omega-Nb (#191)
functional: r²SCAN
cell volume per atom: 18.3 Å^3/atom
lab value: Nb (Im-3m): volume = 17.98 Å³/atom (diffraction)

AgAuHgSiS4 (#82)
functional: PBEsol0
calculated E_g (direct): 1.595 eV

wurtzite AlAs
functional: GW (G0W0@PBE)
calculated E_g (direct): 2.689 eV
lab value: AlAs (cubic, F-43m): smallest direct gap = 2.95 eV

GeSi3C3Sn (#160)
functional: PBE
density of electronic states g(E) within roughly 0.2 eV on either side of the Fermi level: 0.239 states/eV per atom

ZrSe2, sheet, +6% uniaxial strain in its plane, at right angles to a shortest lattice vector, other dimensions held
functional: PBEsol
remark: without LO-TO splitting
ω_max(Γ): 240 cm-1

Cs2LaTa2O8 (P4/mmm), +1.6% uniaxial strain along [100], other dimensions held
functional: PBE
strain energy per atom: 2.357 meV atom⁻¹
σ (uniaxial, tension positive): 2.819 GPa

Co3HgC (#221)
functional: r²SCAN
remark: doubtful
cell volume per atom: 11.7 Å^3/atom

Na3Sb (#25)
functional: r²SCAN
remark: doubtful: it includes the strain energy of another functional's geometry
E_form: -0.30 eV atom⁻¹
lab value: Na3Sb (P63/mmc): formation enthalpy = -200 kJ/mol

zinc-blende AlP (F-43m)
functional: AM05
cell volume per atom: 20.8 Å^3/atom

Rb2IrF6 (#164)
functional: PBE
E_form: -2.19 eV atom⁻¹

MoSnS4 (P-6m2)
functional: r2SCAN+rVV10
remark: doubtful: the gap is so narrow that the bands may be inverted
electron effective mass m*: 0.56 m₀

SnGaGe2 (#25), on the lattice of SnSiGe2
functional: PBEsol
average nearest-neighbor distance: 2.677 Å
average distance from the Ga site to its 6 nearest neighbors: 2.785 Å

W2Se3Te, two-dimensional crystal, -2% biaxial strain in its plane
functional: LDA (VWN)
calculated band gap: 1.39 eV

InGaN2 (#156)
functional: SevenNet-0 (machine-learned potential)
E_form: -0.16 eV atom⁻¹

Sr3ZrSn2O9 (#65)
functional: r2SCAN+rVV10
calculated band gap: 3.37 eV

GeSiC2 (P-4m2)
functional: LDA
electron effective mass m*: 0.30 m₀

B2CSe (#156)
functional: rev-vdW-DF2
D_calc: 4.268 g/cm3
average nearest-neighbor distance: 1.748 Å
a-axis length: 2.967 Å
unit-cell edge length c: 5.745 Å
average distance from the Se site to its 3 nearest neighbors: 2.014 Å

Zr2S3Se, two-dimensional crystal, +0.8% biaxial strain in its plane
functional: r²SCAN
strain energy per atom: 1.687 meV atom⁻¹
avg. in-plane σ_2D (tension > 0): 0.940 N/m

wurtzite AlSb, +2.4% biaxial strain in the (0001) plane, other dimensions held
functional: PBEsol
remark: doubtful
static dielectric constant κ: 13.7
lab value: unstrained AlSb (zincblende, F-43m): static permittivity = 11

SrZrSe3 (P63/mmc), at 0.5 GPa
functional: r²SCAN
remark: doubtful
density of electronic states g(E) within roughly 0.2 eV on either side of the Fermi level: 0.103 states/eV per atom

monoclinic In2Ge2O7, +1.6% uniaxial strain along [100], other dimensions held
functional: PBE
calculated E_g (direct): 1.712 eV
lab value: unstrained In2Ge2O7 (C2/m): band gap = 4.43 eV

PtAgCuAl (Pmmm)
functional: PBEsol
density of electronic states g(E) within roughly 0.2 eV on either side of the Fermi level: 0.375 states/eV per atom

Cu5NiSn2 (#38), at 5 GPa
functional: PET-OMat-S (machine-learned potential)
cell volume per atom: 13.6 Å^3/atom

NiPt (#166)
functional: r²SCAN
net magnetization: 0.55 μB per atom
lab value: Ni0.5Pt0.5 (alloy, Fm-3m): saturation moment per atom = 0.22 μB (average moment per atom)